Calculated properties

Q: What does HSE06 give for Ti2ZnO (Cmcm)?
A: The DOS within ~0.2 eV of EF is 0.514 states/eV per atom.

Task: estimate the GLLB-SC result for orthorhombic Li2HgGeS2Se2 (Fmm2, orthorhombic) (under biaxial strain of +1% in the (001) plane).
Answer: effective mass of electrons 0.20 mₑ

Q: What does PBEsol give for cubic Cu3BiTe4 (copper bismuth telluride) (P-43m, cubic)?
A: The DOS within ~0.2 eV of EF is 0.588 states/eV per atom.

Task: estimate the GLLB-SC result for monoclinic B6As5Sb (Pm, monoclinic) (under biaxial strain of -2% in the (100) plane).
Answer: reciprocal of the direction-averaged inverse hole effective mass 0.241 mₑ

Task: estimate the HSE06 result for tetragonal Co-Pt-Ni-Al compound Co2Pt2Ni3Al7 (P4/mmm, tetragonal) (under biaxial strain of +1% in the (001) plane).
Answer: calculated band gap 0.0 eV

Q: What does LDA give for tetragonal SnC (tin carbide) (P-4m2, tetragonal)?
A: The DOS within ~0.2 eV of EF is 0.340 states/eV per atom.

Task: estimate the GW (G0W0@r²SCAN) result for trigonal Bi2SiN2O2 (P-3m1, trigonal).
Answer: calculated Eg^dir 2.099 eV and median photon energy hν for optical transitions 5.714 eV

Q: What does r2SCAN give for Pb2C (Fm-3m)?
A: The cell volume per atom is 23 A^3/atom.

Q: What does LDA give for δ′-Ti2N (I4_1/amd, tetragonal) (under biaxial strain of +2.25% in the (110) plane)?
A: The DOS within ~0.2 eV of EF is 0.425 states/eV per atom.

Q: What does BEEF-vdW give for tetragonal Ni-Cd compound Ni3Cd (I4/mmm, tetragonal) (lattice fixed to that of Ni3Zn)?
A: The magnetic moment is 0.2 μB/atom.

Q: What does EAM (force field) give for rhombohedral W-Co-Cu-Al compound W2CoCuAl4 (R-3m, rhombohedral)?
A: The C11 is 118.3 GPa, the C12 is 84.87 GPa, the C13 is 64.51 GPa, the C33 is 138.5 GPa and the C44 is -5.43 GPa.

Q: What does WC give for tetragonal Sr2RuS4 (strontium ruthenium sulfide) (I4/mmm, tetragonal) (under 4 GPa pressure)?
A: The DOS within ~0.2 eV of EF is 0.667 states/eV per atom.

Q: What does PET-OMat-S (machine-learned potential) give for tetragonal Mg-La-Ga compound Mg4LaGa3 (P4/mmm, tetragonal) (remark: without LO-TO splitting)?
A: The highest optical phonon frequency at Γ is 261 1/cm.

In experiments on ZnTe (F-43m), the electron mass is 0.12 m_e (average weighted mass).
Task: estimate the PBEsol result for ZnTe (F-43m).
Answer: effective mass of electrons 0.08 mₑ

Task: estimate the HSE06 result for monoclinic Ga4SnSb2Te (Cm, monoclinic) (remark: doubtful: it includes the strain energy of another functional's geometry).
Answer: formation energy from the elements -0.2 eV/atom

Q: What does r2SCAN give for rhombohedral Ba3NiO4 (barium nickel oxide) (R-3c, rhombohedral) (uniaxially strained by +2% along [0001])?
A: The unit-cell edge length a is 7.788 Å, the unit cell dimension c is 17.00 Å, the crystal density is 5.964 g/cm3, the average nearest-neighbor distance ⟨dNN⟩ is 2.275 Å, the minimum first-shell distance around Ba is 2.728 Å and the maximum distance from Ba to its first-shell neighbors is 2.924 Å.

Q: What does r²SCAN+SOC give for rhombohedral Ta-W-Ti compound Ta2W3Ti2 (R-3m, rhombohedral)?
A: The cell volume per atom is 17 A^3/atom.

Task: estimate the r2SCAN result for orthorhombic PtSeO4 (Cmcm, orthorhombic).
Answer: calculated band gap 0.4 eV

Task: estimate the r²SCAN+SOC result for cubic Cu-Ir compound CuIr7 (Fm-3m, cubic).
Answer: calculated band gap 0.0 eV

Task: estimate the r²SCAN+rVV10 result for monoclinic C10H8N2S2 (P2_1/c, monoclinic) (under 4.5 GPa pressure).
Answer: reciprocal of the direction-averaged inverse hole effective mass 1.122 mₑ

Experiment gives C13H12N2O2 (P-1) at ambient pressure a volume of 10.06 Å³/atom (298 K, diffraction).
Task: estimate the rVV10 result for triclinic C13H12N2O2 (P-1, triclinic) (under 2 GPa pressure).
Answer: cell volume per atom 8 A^3/atom

Q: What does PET-MAD-S 1.6 (machine-learned potential) give for Ge2Si7C3 (Cm)?
A: The cell volume per atom is 15 A^3/atom.

Task: estimate the GAM result for tetragonal Ta-Ti-Co compound TaTiCo6 (I4mm, tetragonal) (remark: doubtful).
Answer: magnetic moment 0.7 μB/atom

As measured, unstrained InGaO3 (β-Ga2O3 type, C2/m) has a band gap of 3.3 eV (approximate).
Task: estimate the HSEsol result for InGaO3 (P61) (-3% uniaxial strain along [0001]).
Answer: calculated band gap 3.5 eV